Computed values

| Crystal | Symmetry | Case | Functional | Remark | Volume [Å³/atom] | measured |
|---|---|---|---|---|---|---|
| BaCdFeH6 | F-43m | - | DFT (LDA) | - | 10.2 | - |
| lanthanum lutetium oxide (LaLuO3) | #156 | +1.2% biaxial strain in the (0001) plane | PBE+D3(BJ) | - | 14.4 | - |
| HfSiSe | P4/nmm | -1% biaxial strain in the (001) plane | DFT-PBEsol | - | 17.4 | unstrained HfSiSe (P4/nmm): volume 18.27 Å³/atom (diffraction) |
| sodium manganese antimonide (NaMnSb) | #129 | -1% uniaxial strain along [110] | DFT-PBEsol | - | 22.9 | - |
| α-Zn3P2 | P42/nmc | -3% uniaxial strain along [110] | DFT-PBE | - | 18.7 | unstrained Zn3P2 (P42/nmc): volume 18.59 Å³/atom (diffraction) |
| SrCu4CTe | #160 | - | AM05 | - | 16.3 | - |
| cobalt silver tin antimonide (CoAgSnSb) | #31 | - | DFT-PBE | - | 19.8 | - |
| Ni3Cu3Sn2 intermetallic | #187 | - | PET-OMAD-S (machine-learned potential) | - | 13.0 | - |
| WMoSSe3 | P3m1 | +1% biaxial strain in the (0001) plane | PBE+D3(BJ) | - | 19.5 | - |
| Pt2CoNi intermetallic | #119 | - | PET-OMat-S (machine-learned potential) | - | 13.4 | - |
| Ta3SbO10 | #25 | - | DFT (LDA) | - | 13.5 | - |
| zirconium nitride (Zr3N) | #167 | -2.25% biaxial strain in the (0001) plane | DFT-r2SCAN | - | 17.8 | - |
| zirconium tantalum tungsten nitride (ZrTaWN3) | #156 | - | DFT-PBE | - | 10.9 | - |
| HfZr2S6 | Immm | - | DFT-PBEsol | - | 19.6 | - |
| LaIn6 intermetallic | #125 | +1.5% uniaxial strain along [100] | PET-OMat-S (machine-learned potential) | - | 28.3 | - |
| KNCO | #160 | - | SCAN | - | 19.3 | - |
| Ag5PS4I2 | #38 | - | DFT-PBEsol | - | 23.0 | - |
| vanadium molybdenum niobium oxide (VMo2NbO8) | #47 | at 6 GPa | DFT-PBEsol | doubtful | 10.5 | - |
| HfZrBr4Cl4 | #3 | +3% uniaxial strain along [100] | CHGNet 0.3.0+D3(BJ) (machine-learned potential) | - | 28.6 | - |
| InGaPAs | #156 | -3% uniaxial strain along [0001] | DFT-PBEsol | - | 23.6 | - |
| magnesium zinc sulfide (Mg6ZnS7) | #166 | -2.25% biaxial strain in the (0001) plane | DFT-PBE | - | 17.1 | - |
| titanium molybdenum nitride (TiMoN2) | #25 | +2% biaxial strain in the (100) plane | PET-OMat-S (machine-learned potential) | - | 10.2 | - |
| PtNi7Ge7Si | #8 | - | DFT-r2SCAN | - | 13.5 | - |
| SiO2 | #74 | -0.8% biaxial strain in the (100) plane | CHGNet 0.3.0 (machine-learned potential) | - | 18.8 | unstrained SiO2 (P3121): volume 12.62 Å³/atom (diffraction) |